Measurements on Li3Al2 (R-3m) find a = 4.508, c = 14.259 Å. At the GGA-PBE level, Li3Al2 (R-3m) shows a unit-cell parameter a of 4.458 Å and a cell parameter along the c axis of 14.054 Å.
Experiment gives BAs (F-43m) a = 4.777 Å (cubic, 298 K). At the GGA-PBE level, cubic boron arsenide shows a unit-cell parameter a of 4.809 Å.
Experimentally, Cu6Sn5 (C2/c) has a = 11.022, b = 7.282, c = 9.827 Å (on the paper's own axes). According to rev-vdW-DF2, monoclinic Cu6Sn5 has a unit-cell parameter a of 11.064 Å, a lattice parameter b of 7.332 Å, a cell parameter along the c axis of 9.907 Å and a lattice angle β of 98.66 °.
In experiments on GeS (Pnma), a = 10.47, b = 3.641, c = 4.297 Å (diffraction, on the paper's own axes). At the r²SCAN-L level, orthorhombic GeS (Pnma) shows a unit-cell parameter a of 10.920 Å, a lattice parameter b of 3.592 Å and a cell parameter along the c axis of 4.564 Å.
In experiments on Li2WO4 (R-3), a = 14.361, c = 9.602 Å (phenakite type, single crystal, X-ray diffraction). According to vdW-DF-cx, Li2WO4 (lithium tungsten oxide) (R-3) has a unit-cell parameter a of 14.454 Å and a cell parameter along the c axis of 9.656 Å.
Experiment gives Zr3Al (Pm-3m) a = 4.372 Å (Cu3Au type). According to revTPSS, Zr3Al (Pm-3m) has a unit-cell parameter a of 4.348 Å.
In the lab, CoSb3 (Im-3) shows a = 9.034 Å (skutterudite, 298 K). According to GGA-PBEsol, CoSb3 (Im-3) has a unit-cell parameter a of 8.984 Å.
In experiments on Ba2YCu4O8 (Cmmm), a = 3.869, b = 27.201, c = 3.839 Å (diffraction, on the paper's own axes). At the PBE0 level, Y-124 (Y124) shows a unit-cell parameter a of 3.843 Å, a lattice parameter b of 27.441 Å and a cell parameter along the c axis of 3.864 Å.
In experiments on ZnGa2Se4 (I-4), a = 5.496, c = 10.99 Å (defect chalcopyrite, 298 K, structure uncertain). According to PBE0, defect chalcopyrite zinc gallium selenide has a unit-cell parameter a of 5.592 Å and a cell parameter along the c axis of 10.932 Å.
Experiment gives ReB2 (P63/mmc) a = 2.9, c = 7.478 Å (hexagonal, powder). At the r²SCAN level, hexagonal rhenium diboride shows a unit-cell parameter a of 2.903 Å and a cell parameter along the c axis of 7.461 Å.
Experiment gives Cs2ZnSn3Se8 (P212121) a = 7.815, b = 12.653, c = 18.375 Å (293 K, diffraction, on the paper's own axes). According to r²SCANh, Cs2ZnSn3Se8 (P212121) has a unit-cell parameter a of 7.901 Å, a lattice parameter b of 13.079 Å and a cell parameter along the c axis of 18.573 Å.
In the lab, LiZnP (F-43m) shows a = 5.751 Å (powder, X-ray diffraction). At the r²SCAN level, half-Heusler lithium zinc phosphide shows a unit-cell parameter a of 5.708 Å.
When GeI2 (P-3m1) is measured, a = 4.245 Å (CdI2 type). According to GGA-PBEsol, CdI2-type GeI2 (P-3m1) has a unit-cell parameter a of 4.199 Å and a cell parameter along the c axis of 6.908 Å.
When Hf3Si2 (P4/mbm) is measured, a = 7, c = 3.671 Å (U3Si2 type). According to revPBE, Hf3Si2 (P4/mbm) has a unit-cell parameter a of 7.062 Å and a cell parameter along the c axis of 3.690 Å.
As measured, AlSb (F-43m) has a = 6.13 Å (zincblende, 293 K). At the RPBE level, AlSb (F-43m) shows a unit-cell parameter a of 6.277 Å.
Measurements on LiOH (P4/nmm) find a = 3.549, c = 4.334 Å (tetragonal, single crystal, single-crystal neutron diffraction). At the MS2 level, LiOH (lithium hydroxide) (P4/nmm) shows a unit-cell parameter a of 3.514 Å and a cell parameter along the c axis of 4.336 Å.
In the lab, Hg3Se2Br2 (C2/m) shows a = 17.529, b = 9.408, c = 9.775 Å (on the paper's own axes). At the r²SCAN-L level, Hg3Se2Br2 (C2/m) shows a unit-cell parameter a of 17.901 Å, a lattice parameter b of 9.545 Å, a cell parameter along the c axis of 9.974 Å and a lattice angle β of 90.69 °.
At the HSE level, KAsSe2 (Cc) shows a unit-cell parameter a of 7.867 Å, a lattice parameter b of 11.195 Å, a cell parameter along the c axis of 12.731 Å and a lattice angle β of 106.76 °.
In the lab, VPt2 (Immm) shows a = 2.724, b = 8.302 Å (X-ray powder diffraction, on the paper's own axes). At the vdW-DF-cx level, MoPt2-type VPt2 shows a unit-cell parameter a of 2.717 Å, a lattice parameter b of 3.783 Å and a cell parameter along the c axis of 8.326 Å.
As measured, CdSiAs2 (I-42d) has a = 5.885, c = 10.881 Å (chalcopyrite, 298 K). According to r²SCAN, chalcopyrite cadmium silicon arsenide has a unit-cell parameter a of 5.926 Å and a cell parameter along the c axis of 10.901 Å.
In the lab, Pd3Si (Pnma) shows a = 5.735, b = 7.555, c = 5.26 Å (diffraction, on the paper's own axes). According to HSE, Pd3Si (Pnma) has a unit-cell parameter a of 5.846 Å, a lattice parameter b of 7.559 Å and a cell parameter along the c axis of 5.235 Å.
Measurements on CaZnOS (P63mc) find a = 3.755 Å (hexagonal). At the r²SCAN level, CaZnOS (calcium zinc oxysulfide) (P63mc) shows a unit-cell parameter a of 3.751 Å and a cell parameter along the c axis of 11.334 Å.
In the lab, LaS (Fm-3m) shows a = 5.854 Å (cubic). At the SCAN level, NaCl-type lanthanum monosulfide shows a unit-cell parameter a of 5.879 Å.
In the lab, CeB4 (P4/mbm) shows a = 7.205, c = 4.091 Å (tetragonal). According to r²SCAN-L, CeB4 (cerium tetraboride) (P4/mbm) has a unit-cell parameter a of 7.188 Å and a cell parameter along the c axis of 4.081 Å.
Experimentally, TiPd3 (P63/mmc) has a = 5.489, c = 8.964 Å. At the BEEF-vdW level, D024 TiPd3 (P63/mmc) shows a unit-cell parameter a of 5.586 Å and a cell parameter along the c axis of 9.130 Å.
When CoP2 (P21/c) is measured, a = 5.55, b = 5.54, c = 5.61 Å (powder, on the paper's own axes). According to r²SCAN, CoP2 (P21/c) has a unit-cell parameter a of 5.528 Å, a lattice parameter b of 5.532 Å, a cell parameter along the c axis of 5.594 Å and a lattice angle β of 114.36 °.
In experiments on ZrC (Fm-3m), a = 4.68 Å (fcc, pyrolytic deposit). At the optB88-vdW level, B1 zirconium monocarbide shows a unit-cell parameter a of 4.711 Å.
At the HSE level, TiCl4 (titanium(IV) chloride) (P21/c) (remark: it relaxed far from the starting structure) shows a unit-cell parameter a of 10.922 Å, a lattice parameter b of 7.104 Å, a cell parameter along the c axis of 10.912 Å and a lattice angle β of 103.69 °.
Measurements on Cu2NiSn (Fm-3m) find a = 5.984 Å (D0_3). At the HSEsol level, Cu2NiSn (Fm-3m) shows a unit-cell parameter a of 5.961 Å.
Experimentally, ErPdSb (F-43m) has a = 6.472 Å (single crystal, single-crystal X-ray diffraction). According to r²SCAN0, MgAgAs-type ErPdSb has a unit-cell parameter a of 6.491 Å.
As measured, SrMoO4 (I41/a) has a = 5.39, c = 12.02 Å (tetragonal). At the BLYP level, tetragonal strontium molybdate shows a unit-cell parameter a of 5.524 Å and a cell parameter along the c axis of 12.354 Å.
According to MS2, Pb3BiV3O12 (Cc) has a unit-cell parameter a of 10.769 Å, a lattice parameter b of 15.224 Å, a cell parameter along the c axis of 9.320 Å and a lattice angle β of 125.29 °.